Calculated properties

BiNbO4 (Cmmm), at 16 GPa by MACE-MPA-0+D3(BJ) (machine-learned potential) -> volume 13.3 Å^3/atom; vs expt.: BiNbO4 (P-1) at ambient pressure: volume 13.55 Å³/atom (diffraction)
Ga2SeS (P21/m) by HSE06@PBE -> calculated minimum direct band gap 2.203 eV
TiLa2MgO6 (P21/c), under uniaxial strain of +1% in the [100] direction by rVV10 -> calculated minimum direct band gap 3.124 eV
Pb2ScSbO6 (P4/mmm), (100) in-plane biaxial strain of +1.2% by r²SCAN -> directionally averaged hole effective mass (harmonic mean) 0.647 m0, strain energy per atom 3.528 meV per atom, mean in-plane stress (negative in compression) 3.455 GPa
ordered Sn0.125Ge0.875 (Pmm2) by GGA-PBEsol -> calculated electronic band gap 0.00 eV; vs expt.: Sn0.125Ge0.875 (alloy, Fd-3m): band gap 0.46 eV (film, 295 K, photoluminescence peak)
SnSi5Ge6 (C2), under uniaxial strain of +3% in the [010] direction by LAK -> calculated minimum direct band gap 0.928 eV
Mn3Y2Li2O10 (I4/mmm) by PBE+U -> net spin moment 0.53 μ_B/atom
ZrGeO4 (Cmmm) by rigid-ion Morse (force field) -> volume 11.1 Å^3/atom; vs expt.: ZrGeO4 (I41/a): volume 10.41 Å³/atom (diffraction)
ordered Sn1.5Ge0.5C (P3m1), P = 6 GPa by r2SCAN+rVV10 -> dilatation ΔV/V -8.402 %
PbBr2, two-dimensional crystal, under an in-plane biaxial strain of +2.4% by BLYP -> ionization potential 6.71 eV
zinc-blende GaSb (F-43m) by HSE06 -> calculated electronic band gap 0.66 eV; vs expt.: band gap 0.8 eV (80 K, optical absorption edge)
TlI, two-dimensional crystal by PW91 -> ionization potential 5.37 eV
thortveitite-type Cd2As2O7 (C2/m) by rVV10 -> directionally averaged hole effective mass (harmonic mean) 1.589 m0
Zn4S3Se (Pm) by r²SCAN -> volume 20.3 Å^3/atom
AuMnSb (P4/nmm) by r2SCAN+rVV10 (remark: not the ground state) -> net spin moment 1.48 μ_B/atom
InBNSb (P3m1), -1.2% biaxial strain in the (0001) plane by r²SCAN (remark: without LO-TO splitting) -> highest phonon wavenumber at q = 0 (without LO–TO splitting) 847 cm-1
MnCl3 (R3) by LDA (remark: doubtful: the gap is so narrow that the bands may be inverted) -> electron effective mass m* 1.66 m0
MoW3GeSi7 (I4mm) by GGA-PBE -> formation enthalpy -0.31 eV/atom
ZnCdSSe (P3m1), under uniaxial strain of -0.8% in the [0001] direction by GGA-PBEsol -> strain energy per atom 0.509 meV per atom, axial stress under uniaxial loading (tensile positive) -0.743 GPa
HgCdMgSe3 (P3m1), biaxially strained by +1.6% in the (11-20) plane, cell otherwise fixed by r²SCAN -> directionally averaged hole effective mass (harmonic mean) 0.194 m0, strain energy per atom 4.652 meV per atom, mean in-plane stress (negative in compression) 1.703 GPa
MgO (Pm-3n), (001) in-plane biaxial strain of -1% by GGA-PBEsol -> calculated electronic band gap 2.76 eV; vs expt.: unstrained MgO (rock salt, Fm-3m): band gap 7.83 eV
ZnHg2S2Se (P3m1), under uniaxial strain of -2% in the [1-100] direction by PET-OMat-S (machine-learned potential) (remark: without LO-TO splitting) -> highest phonon wavenumber at q = 0 (without LO–TO splitting) 273 cm-1
Cu2MnRb3F9 (P4/mmm) by r²SCAN -> net spin moment 0.20 μ_B/atom
GaInTeSe (Ima2) by MACE-MPA-0 (machine-learned potential) -> volume 29.5 Å^3/atom